Calculated properties

formula	case	method	volume [Å³ per atom]	lab value
Föppl-structure lithium peroxide	(10-10)-plane biaxial strain: +0.8%	PET-MAD-S 1.6 (machine-learned potential)	8.0	unstrained LiO (P63/mmc): volume 8.47 Å³/atom (diffraction)